| Formula | Symmetry | System | experiment | Functional | Remark | Result |
|---|---|---|---|---|---|---|
| cubic TcZn₃Mg₁₂Te₁₆ | I-43m | - | - | r2SCAN meta-GGA | - | compression modulus 40 GPa |
| monoclinic gadolinium arsenate | P2₁/c | - | - | HSE06 hybrid DFT | - | calculated Eg (direct) 6.08 eV |
| rhombohedral Al₆Ga₁₁Cu₃₄ | R3m | - | - | DFT (PBEsol) | - | elastic shear modulus 71 GPa; tensile modulus 183 GPa |
| tetragonal Pt₈Hf | I4/mmm | (301) surface plane, slab: large | - | RPBE | - | ΔE_H (RPBE) -0.39 eV; ΔE_O (RPBE) 0.53 eV; RPBE adsorption energy difference E_ads(H) − E_ads(O) -0.92 eV |
| HgCdPd4Te12 | P-1 | - | - | r²SCAN+rVV10 | - | ρ_calc 8.09 g/cm3; energy above the convex hull of competing phases 47 meV per atom; crystal binding energy relative to isolated atoms 3.03 eV atom⁻¹; N(EF) 0.39 per eV per atom |
| Cs4CaIn2As4 | Pccm | - | - | r2SCAN meta-GGA | - | elastic shear modulus 7 GPa; tensile modulus 17 GPa |
| PtSO4 | Pccm | - | - | r2SCAN meta-GGA | - | calculated energy gap 1.63 eV |
| tetragonal MoCu₂O₄ | I-4 | - | - | r2SCAN meta-GGA | - | ΔEf -1.33 eV atom⁻¹ |
| tetragonal tantalum pentoxide | P4₂/mmc | (001) surface plane, on: cation | - | r2SCAN meta-GGA | - | energy change upon NH₃ adsorption on a metal or metalloid ion -1.18 eV |
| tetragonal NbCu₃O₄ | I-42m | - | - | HSE06 hybrid DFT | - | calculated Eg (direct) 1.44 eV; calculated Eg (with SOC) 1.35 eV |
| Sc6Zr2WC8 | R-3 | interstitial He | - | r2SCAN meta-GGA | in a cell of 17 atoms | binding energy (BE) of one additional He atom -0.56 eV; volume change on inserting one He atom 1.5 Å^3 |
| orthorhombic BeZnO₂ | Pna2₁ | - | - | G0W0@r²SCAN | - | onset energy of fast electron-initiated impact ionization (G0W0) 13.5 eV; onset of fast hole impact ionization (II) in one-shot GW 17.9 eV; G0W0 electron lifetime at 15 eV above the CBM 4.76 fs; calculated G₀W₀ bandgap Eg entering the impact ionisation rates 5.67 eV |
| Al4TiO8 | C2/m | interstitial Cu | - | r2SCAN meta-GGA | - | binding energy (BE) of one additional Cu atom -1.78 eV; volume change on inserting one Cu atom 4.0 Å^3; change in total magnetic moment of the cell on adding one Cu atom 1 μ_B |
| orthorhombic ScLaBaO₄ | Pnma | - | - | HSE06 hybrid DFT | - | ΔEf -3.36 eV atom⁻¹ |
| AgCuAl2S4 | I-4 | - | - | HSE06 hybrid DFT | - | calculated Eg (direct) 3.07 eV; calculated Eg (with SOC) 3.06 eV |
| monoclinic potassium disilicate | P2₁/c | - | K2Si2O5 (Cc): volume = 15.15 Å³/atom (150 K, diffraction) | r2SCAN meta-GGA | - | mean atomic volume 16.3 Å^3/atom |
| Cu6SnO8 | Fm-3m | - | - | r²SCAN+U | - | calculated Eg (direct) 1.27 eV; calculated Eg (with SOC) 1.18 eV |
| triclinic Pd₁₅GdPSe₃₁ | P1 | - | - | r²SCAN+rVV10 | - | compression modulus 43 GPa |
| delafossite CuAlO2 | R-3m | - | - | r2SCAN meta-GGA | - | ΔEf -2.29 eV atom⁻¹ |
| rhombohedral Sn₃AuRh | R3m | - | - | r2SCAN meta-GGA | - | ρ_calc 9.62 g/cm3; crystal binding energy relative to isolated atoms 3.94 eV atom⁻¹; N(EF) 0.377 per eV per atom |
| triclinic vanadyl arsenate | P-1 | - | - | r²SCAN+rVV10 | - | net magnetization 0.00 Bohr magnetons per atom |
| CaTbScO4 | P212121 | - | - | r2SCAN meta-GGA | 4f moments left out | net magnetization 0.00 Bohr magnetons per atom |
| hexagonal Sn₃Hf₆C₄ | P-6m2 | (0001) surface plane | - | DFT (PBEsol) | - | E_vac − EF 5.00 eV |
| tetragonal La₃Sb₂Se₃ | P4/nmm | - | - | r2SCAN meta-GGA | - | net magnetization 0.00 Bohr magnetons per atom |
| triclinic Nd₂Ge₃O₉ | P-1 | carriers: electrons | - | HSE06 hybrid DFT | without spin-orbit coupling | minimum direct CB1–CB2 splitting near the CBM (HSE06, up to 5 eV) 1.51 eV |
| monoclinic Co₈IO₃₁FS₇ | Cm | - | - | r²SCAN+U | - | ΔEf -1.45 eV atom⁻¹ |
| monoclinic NiBe₁₅Se₁₆ | C2/m | - | - | r²SCANh | - | ρ_calc 4.59 g/cm3; energy above the convex hull of competing phases 496 meV per atom |
| Zr2SiTeSe | P4/nmm | (001) surface, slab: large | - | r2SCAN meta-GGA | - | r2SCAN-calculated hydrogen adsorption energy ΔE_H 0.25 eV; CO adsorption energy (r2SCAN) -0.76 eV; E_ads(H) − E_ads(CO) (r²SCAN) 1.01 eV |
| La6TcO12 | R-3 | - | - | r2SCAN meta-GGA | - | calculated Eg (direct) 0.38 eV |
| Mn2GeSi4O12 | P1 | - | - | r²SCAN+U+rVV10 | - | exfoliation energy per unit area 15.6 meV Å⁻² |
| rhombohedral CdCa₃SrO₅ | R3m | - | - | r2SCAN meta-GGA | - | compression modulus 116 GPa |
| hexagonal CuMgLu | P-62m | - | - | r2SCAN meta-GGA | - | net magnetization 0.00 Bohr magnetons per atom |